First-principles data

Calculations on ScInSe2 (space group R-3m) (start: HSE06) with GW (G₀W₀@HSE06) yield a calculated energy gap of 0.89 eV.
With DD-r2SCANH with spin-orbit coupling, we obtain for K2PtAs2Se6 (space group P-3) a calculated energy gap of 1.42 eV.
With DFT (r2SCAN), we obtain for Zr4Co4Ge7 (space group I4/mmm) a calculated energy gap of 0.00 eV.
With DD-r2SCANH with spin-orbit coupling, we obtain for NaScHfO4 (space group Pmc2_1) a calculated energy gap of 7.04 eV.
Calculations on WRh31 (space group Pm-3m) with revTPSS yield a calculated energy gap of 0.00 eV.
In the lab, HfSe2 (P-3m1) shows a band gap of 1.13 eV (CdI2 type, indirect, optical absorption). With DD-r2SCANH with spin-orbit coupling, we obtain for 1T-HfSe2 a calculated energy gap of 1.18 eV.
With hybrid DFT (HSE06), we obtain for LiCa4B3N6 (space group Im-3m) a calculated energy gap of 3.36 eV.
Calculations on Cd2ZnTe2Se (space group Cmc2_1) with DD-r2SCANH with spin-orbit coupling yield a calculated energy gap of 1.87 eV.
In the lab, ZnAs (Pbca) shows a band gap of 0.9 eV (diffuse reflectance). With G0W0 with spin-orbit coupling, we obtain for ZnAs (space group Pbca) a calculated energy gap of 0.88 eV.
In the lab, Al0.5In0.5P (alloy, F-43m) shows a smallest direct gap of 2.61 eV (film, 6e+17 carriers per cm³, p-type cladding layer in laser structure, photoreflectance). With hybrid DFT (HSE06), we obtain for InAlP2 (space group I-42d) a calculated energy gap of 2.35 eV.
Calculations on Sr6YSc(BO3)6 (space group R-3) with hybrid DFT (HSE06) yield a calculated energy gap of 6.55 eV.
Calculations on Sr8Hf7GeN16 (space group C2/m) (non-spin-polarized) with r2SCANh yield a calculated energy gap of 1.34 eV.
Experimentally, Ba2P2S6 (P21/c) has a band gap of 4.3 eV (powder, 295 K, UV-vis diffuse reflectance). With hybrid DFT (HSE06), we obtain for Ba2P2S6 (space group P2_1/c) a calculated energy gap of 4.25 eV.
Calculations on scheelite-type AgTcO4 (space group I41/a) with an optimally tuned hybrid with spin-orbit coupling yield a calculated energy gap of 3.44 eV.
Calculations on BaVN2 (space group P4/nmm) with hybrid DFT (HSE06) yield a calculated energy gap of 1.63 eV.
Calculations on LaHCl2 (space group P6_3/mmc) with hybrid DFT (HSE06) yield a calculated energy gap of 5.69 eV.